DFT results

Calculations on Sn3SrSe4 (space group R-3m, rhombohedral) with r2SCAN+rVV10 yield a B_0 of 53 GPa.
With r2SCAN+rVV10, we obtain for BaLaSmCuO5 (space group Cmmm) a Λ at κ_cum/κ_L = 0.5 (r2SCAN phonon BTE, 300 K) of 18.1 nm and a four-phonon scattering fraction for heat-carrying modes at 300 K from the Boltzmann transport equation with r2SCAN of 7.8 %.
Calculations on a (0001)-oriented surface of Bi2CaTe4 (space group R-3m, rhombohedral) with r2SCAN meta-GGA yield an ionization potential (IP) of 5.76 eV.
Calculations on NaSi2N3 (space group Cmc21) with r2SCAN, of the electrons alone, at long wavelengths yield a birefringence Δn of 0.071 and a refractive index (RI) of 1.976.
With r2SCAN meta-GGA, we obtain for a (102)-oriented surface of In3ZrMg2 (space group P4/mmm, tetragonal) a work function Φ of 3.93 eV.
Calculations on K12Rb2Se7 (space group R-3, rhombohedral) with r2SCAN meta-GGA yield a density ρ of 2.44 g cm⁻³, an energy above the lowest-energy combination of other phases of 6 meV atom⁻¹ and a cohesive energy of 2.69 eV atom⁻¹.
With r2SCAN+rVV10, we obtain for Cd2CP2O6Cl2·5H2O (space group P-1, triclinic) a V/N of 10.9 Å3/atom. Measurements on Cd2CP2O6Cl2·5H2O (P-1) find a volume of 11.21 Å³/atom (120 K, diffraction).
With r2SCAN meta-GGA, we obtain for the (110) surface of Sc3HfO4 (space group Cmmm) a surface energy σ of 0.72 J m-2.